Simulation summary

[DFT-PBEsol] ZnHgTe2 (P3m1), +1.5% biaxial strain in the (11-20) plane: calculated band gap = 0.00 eV
[HSE06+D3] Sc2BrCl5 (No. 1): volume = 27.9 Å3/atom
[DFT-PBEsol] Ca2Pd3Si (No. 166): ρ_0λ within the basal plane = 29.35 10⁻¹⁶ Ω m², out-of-plane (c-axis) ρλ product = 13.44 10⁻¹⁶ Ω m², isotropic Poisson ratio (VRH) = 0.325, longitudinal wave speed c_L in a polycrystal = 4.972 km s⁻¹, polycrystalline transverse sound velocity = 2.530 km s⁻¹, Debye temperature from elastic constants = 323.6 K
[DFT-r2SCAN] KCu2BiCl6 (No. 148): formation energy from the elements = -1.14 eV/atom
[r2SCAN-L] Ti2S (No. 164): density of states within about 0.2 eV of the Fermi energy = 0.436 states/eV per atom
[EAM (force field)] purple plague (AuAl2) (Fm-3m), +2.4% biaxial strain in the (001) plane: wavenumber of the lowest-lying optical phonon at the Brillouin zone centre (negative if imaginary) = 166.8 cm^-1
[DFT-r2SCAN] GaAl4P4Bi (No. 160): calculated band gap = 0.00 eV
[DFT-PBEsol] Sr3Sc2O5Se (No. 123): calculated band gap = 3.12 eV
[PET-MAD-S 1.6+D3(BJ) (machine-learned potential)] In2AsBi (No. 122): formation energy from the elements = -0.19 eV/atom
[DFT-PBEsol] LiCu3TiTe4 (No. 215), +1.5% (111) biaxial strain (remark: without LO-TO splitting): highest phonon wavenumber at q = 0 (without LO–TO splitting) = 339 cm^-1
[DFT-HSE06] GaAs, +2.25% shear deformation between [001] and [110]: mean nearest-neighbour (NN) spacing = 2.449 angstrom, shortest As nearest-neighbour distance = 2.449 angstrom, maximum first-shell bond length around arsenic = 2.473 angstrom
[DFT-HSE06] Ir2RhCu (No. 119): calculated band gap = 0.00 eV
[optB86b-vdW] Bi4Te3S3 (Pmn21) (remark: doubtful: it includes the strain energy of another functional's geometry): mixing energy relative to Bi2S3 and Bi2Te3 in the Pnma structure = 55.35 meV atom⁻¹
[HSE06+D3(BJ)] VZrPtS6 (P3m1) (remark: without LO-TO splitting): highest phonon wavenumber at q = 0 (without LO–TO splitting) = 396 cm^-1
[SOGGA] K2NiF4-type Ca2SiO4 (No. 139), +2% (100) biaxial strain: volume = 10.8 Å3/atom [measured: unstrained Ca2SiO4 (P21/c): volume = 12.38 Å³/atom (diffraction)]
[AM05] LiAgSe (No. 216): volume = 19.6 Å3/atom